Simulation summary

DFT (PBEsol) gives AlN2Sc (space group P3m1, trigonal) (ε_biax = -4.5% in the (0001) plane) a bulk modulus B of 197 GPa.

WC predicts that fluorite CdF2 (space group Fm-3m) has a cell volume per atom of 13.0 Å^3/atom. As measured, it has a volume of 13.03 Å³/atom (diffraction).

DFT (PBEsol) gives LiSbTe2 (space group R-3m, rhombohedral) a density of 5.824 g/cm^3, an average nearest-neighbor distance ⟨dNN⟩ of 2.994 Å, a length of lattice vector a of 4.273 Å, a c-axis lattice parameter of 20.77 Å and an average Li-site bond length (6 nearest neighbors) of 2.974 Å.

DFT (PBEsol) predicts that c-boron nitride (ε_biax = +1% in the (111) plane) has a Poisson's ratio (Hill) of 0.113, a polycrystalline P-wave velocity of 15.80 km s⁻¹, a transverse wave speed cT in a polycrystalline solid of 10.44 km s⁻¹ and an elastic Debye temperature θD of 1874 K. As measured, unstrained BN (cubic, F-43m) has a Poisson's ratio of 0.12. As measured, unstrained BN (cubic, zinc blende, F-43m) has a Debye temperature of 1730 K. As measured, unstrained BN (zinc blende, F-43m) has a longitudinal speed of sound of 16420 m/s (average calculated from measured elastic moduli) and a transverse speed of sound of 10780 m/s (average calculated from measured elastic moduli).